Simulation summary

r2SCAN linear response predicts that Sr2PbCu2O5 in Cm, no. 8 has a magnon bandwidth from linear-response theory of 383 meV, a paramagnetic Curie temperature θp from linear-response theory of -288 K and a magnon velocity from linear response of 221.4 km/s.

Experimentally, PbHfO3 (perovskite, Pbam) has a band gap of 3.4 eV (optical measurement). hybrid DFT (HSE06) predicts that PbHfO3 in Pnma has a computed band-gap energy of 3.13 eV.

r2SCANh predicts that HgAsO3 in P-31m has an atomic volume of 15.5 Å^3/atom.

r2SCAN+U gives HgAl2CrF8 in Cmmm, no. 65 a formation energy of -3.20 eV/atom.